First-principles data

Crystal, Symmetry, System, observed, Method, Remark, Result
In₂AlAs₂Sb, "P3m1, No. 156", 3 GPa, -, MACE-MPA-0 (machine-learned potential), -, volume per atom 28.0 A^3/atom
ordered Si₀.₅Ge₀.₅, "Pmma, No. 51", -, -, GFN1-xTB (tight binding), -, calculated minimum direct band gap 0.271 eV
rock salt zirconium(III) nitride, "Fm-3m, No. 225", -, -, PBE, -, electronic DOS in a window of about ±0.2 eV centered on the Fermi energy 0.336 states/eV per atom
titanium monosulphide (TiS), "P4/nmm, No. 129", same cell size and shape as ZrS, -, PBE, -, ρλ figure of merit for basal-plane transport 5.994 10⁻¹⁶ Ω m²; ρ0 × λ (∥ c) 88.27 10⁻¹⁶ Ω m²
LaMnRuSi₂, "I-4m2, No. 119", "uniaxial ε_[100] = +3%, ε⊥ = 0", -, PBEsol, -, magnetic moment 0.49 μB per atom
C11b Cr₂Al, -, -, formation enthalpy -32.7 kJ/mol (C11), LAK, -, formation enthalpy 0.22 eV/atom
Cu₃NbSe₂S₂, "Cmm2, No. 35", (001) plane strained biaxially by -1%, -, PBE, doubtful, electron band mass 1.17 m₀
B1 magnesium telluride, -, uniaxial strain ∥ [111]: -1%, unstrained MgTe (F-43m): band gap 3.6 eV, LDA (VWN), -, calculated minimum direct band gap 2.186 eV